Computed values

rVV10 gives tungsten molybdenum sulfide (W2MoS6) (P1) a calculated largest energy gap near the Fermi level of 0.911 eV and a calculated E_gap (HOMO-LUMO) of 0.911 eV. hybrid DFT (HSE06) predicts that Al_Hg (next to 1 Cl and 1 P) in Hg2PCl2 (C2/m) (1 in every 12 substituted) has a calculated largest energy gap near the Fermi level of 2.609 eV and a calculated E_gap (HOMO-LUMO) of 0.000 eV. hybrid DFT (HSE06) gives copper gallium aluminum oxide (Cu2GaAlO4) (Pmma) a calculated largest energy gap near the Fermi level of 2.996 eV and a calculated E_gap (HOMO-LUMO) of 2.996 eV. When CuAl0.5Ga0.5O2 (alloy, R-3m) is measured, the band gap is 2.84 eV (optical absorption). hybrid DFT (HSE06) predicts that Sn_Al (site 2 of 6) in Al6PAs3Sb2 (Pm) (doped with 8.33% tin) has a calculated largest energy gap near the Fermi level of 0.913 eV and a calculated E_gap (HOMO-LUMO) of 0.000 eV. DFT (PBEsol) predicts that defect chalcopyrite Ga2HgS4 (I-4) has a calculated largest energy gap near the Fermi level of 1.605 eV and a calculated E_gap (HOMO-LUMO) of 1.605 eV. Measurements on it find a band gap of 2.84 eV (defect chalcopyrite, 298 K). TASK gives neutral V_Bi in potassium barium bismuth oxide (KBa2BiO) (P4/mmm) (cell size N_atoms = 40) (remark: doubtful: the moment doesn't fit the electron count, so bands are partly filled on this k-mesh) a calculated largest energy gap near the Fermi level of 0.582 eV and a calculated E_gap (HOMO-LUMO) of 0.000 eV. HISS gives Zr_V (next to 3 F and 3 O) in V4O3F5 (Imm2) (1 in every 12 substituted) (remark: doubtful: the cells may be in different spin or electronic states, so their differences needn't come from the stated change) a calculated largest energy gap near the Fermi level of 1.869 eV, a calculated E_gap (HOMO-LUMO) of 1.869 eV and a highest spin magnetic moment among all atomic sites of 2.402 μB. B3LYP predicts that tin platinum selenide (Sn2PtSe6) (P-31m) has a calculated largest energy gap near the Fermi level of 1.950 eV and a calculated E_gap (HOMO-LUMO) of 1.950 eV. evGW0@r²SCAN predicts that Al2Ga4N5P (R3) has a calculated largest energy gap near the Fermi level of 3.349 eV and a calculated E_gap (HOMO-LUMO) of 3.349 eV. hybrid DFT (HSE06) predicts that Pb4Mg2S5Se (Pmm2) has a calculated largest energy gap near the Fermi level of 1.081 eV and a calculated E_gap (HOMO-LUMO) of 1.081 eV. AM05 predicts that magnesium hafnium oxide (MgHfO3) (R-3) has a calculated largest energy gap near the Fermi level of 5.019 eV and a calculated E_gap (HOMO-LUMO) of 5.019 eV. hybrid DFT (HSE06) gives Re substituting for Al in chalcopyrite AgAlSe2 (I-42d) (1 in 8) (remark: doubtful) a calculated largest energy gap near the Fermi level of 1.092 eV. As measured, undoped AgAlSe2 (I-42d) has a band gap of 2.7 eV (powder, diffuse reflectance). r²SCAN+rVV10 gives As_O in delafossite AlAgO2 (R-3m) (1 in every 14 substituted) a calculated largest energy gap near the Fermi level of 0.378 eV and a calculated E_gap (HOMO-LUMO) of 0.000 eV. Measurements on undoped AlAgO2 (R-3m) find an optical gap of 3.6 eV (powder, diffuse reflectance). WC predicts that magnesium titanium tantalum oxide (MgTiTa2O8) (C2) has a calculated largest energy gap near the Fermi level of 2.941 eV and a calculated E_gap (HOMO-LUMO) of 2.941 eV. optPBE-vdW gives Sm_Gd (9-fold site) in Gd2SiO5 (P21/c) (1 in every 8 substituted) a calculated largest energy gap near the Fermi level of 1.904 eV and a calculated E_gap (HOMO-LUMO) of 0.278 eV. Experiment gives undoped Gd2SiO5 (P21/c) a band gap of 5.95 eV. DFT (PBEsol) predicts that O_N (site 4 of 4) in indium gallium aluminum nitride (InGa3Al2N6) (Pmm2) (doped with 4.17% oxygen) has a calculated largest energy gap near the Fermi level of 1.142 eV and a calculated E_gap (HOMO-LUMO) of 0.000 eV. r²SCANh gives Fe_P in CuPN2 (I-42d) (1 in every 8 substituted) a calculated largest energy gap near the Fermi level of 1.358 eV, a calculated E_gap (HOMO-LUMO) of 0.000 eV, a total spin magnetic moment of the cell of 3 μB and a highest spin magnetic moment among all atomic sites of 3.592 μB. hybrid DFT (HSE06) predicts that Ba2LaFeO6 (Fm-3m) has a calculated largest energy gap near the Fermi level of 1.985 eV, a calculated E_gap (HOMO-LUMO) of 1.985 eV and a highest spin magnetic moment among all atomic sites of 2.915 μB. revTPSS predicts that Mg3N2 (P63/mmc) has a calculated largest energy gap near the Fermi level of 1.352 eV and a calculated E_gap (HOMO-LUMO) of 1.352 eV. Experimentally, Mg3N2 (anti-bixbyite, Ia-3) has a band gap of 2.8 eV. BEEF-vdW predicts that Br substituting for Te in ScTlTe2 (R-3m) (1 in 14) has a calculated largest energy gap near the Fermi level of 0.408 eV and a calculated E_gap (HOMO-LUMO) of 0.000 eV. DD-r²SCANH predicts that neutral V_O (site 2 of 6) in lanthanum lutetium oxide (La3LuO6) (Pm) (cell size N_atoms = 30) has a calculated largest energy gap near the Fermi level of 3.743 eV and a calculated E_gap (HOMO-LUMO) of 1.733 eV. SCAN0 predicts that Mn substituting for Se in trigonal Se (P3121) (11.1% Mn) (remark: doubtful) has a calculated largest energy gap near the Fermi level of 0.911 eV and a calculated E_gap (HOMO-LUMO) of 0.911 eV. Measurements on undoped Se (P3121) find a band gap of 1.8 eV (298 K). HSE12s predicts that hexagonal MnLiBO3 (remark: not the ground state) has a calculated largest energy gap near the Fermi level of 4.418 eV, a calculated E_gap (HOMO-LUMO) of 4.418 eV and a highest spin magnetic moment among all atomic sites of 4.399 μB. DFT (PBEsol) predicts that a neutral In vacancy in ScInZnSe3 (Cmcm) (36-atom cell) has a calculated largest energy gap near the Fermi level of 1.113 eV and a calculated E_gap (HOMO-LUMO) of 0.000 eV. HSE03 predicts that neutral P_In (next to 4 As) in Al5In2P2As5 (Cm) (cell size N_atoms = 42) has a calculated largest energy gap near the Fermi level of 0.790 eV and a calculated E_gap (HOMO-LUMO) of 0.732 eV. DFT (PBEsol) gives Sb_Zn (site 2 of 2) in zinc tantalum oxide (Zn3Ta2O8) (C2/c) (1 in every 6 substituted) a calculated largest energy gap near the Fermi level of 1.934 eV and a calculated E_gap (HOMO-LUMO) of 0.275 eV. In the lab, undoped Zn3Ta2O8 (C2/c) shows a band gap of 4.5 eV (powder, UV-Vis diffuse reflectance). hybrid DFT (HSE06) gives Te_S (site 1 of 3) in Zn4Cd2S3Se3 (P3m1) (1 in every 12 substituted) a calculated largest energy gap near the Fermi level of 1.748 eV and a calculated E_gap (HOMO-LUMO) of 1.748 eV. hybrid DFT (HSE06) predicts that Ga4Al3N5P2 (Cm) has a calculated largest energy gap near the Fermi level of 0.352 eV and a calculated E_gap (HOMO-LUMO) of 0.352 eV. hybrid DFT (HSE06) gives P_Sb (site 1 of 2) in francium rubidium antimonide (FrRbSb3) (Fmmm) (1 in every 18 substituted) a calculated largest energy gap near the Fermi level of 0.537 eV and a calculated E_gap (HOMO-LUMO) of 0.537 eV. hybrid DFT (HSE06) predicts that neutral Ge_i in stannite HgCu2GeTe4 (I-42m) (cell size N_atoms = 32) has a calculated largest energy gap near the Fermi level of 0.453 eV and a calculated E_gap (HOMO-LUMO) of 0.453 eV. vdW-DF2 gives I_Br in PbCs2GeBr6 (I4/mmm) (1 in every 18 substituted) a calculated largest energy gap near the Fermi level of 1.388 eV and a calculated E_gap (HOMO-LUMO) of 1.388 eV. hybrid DFT (HSE06) predicts that Ca_Na (next to 4 F and 2 H) in Na4HF3 (Pm-3m) (1 in every 16 substituted) has a calculated largest energy gap near the Fermi level of 6.283 eV and a calculated E_gap (HOMO-LUMO) of 0.000 eV.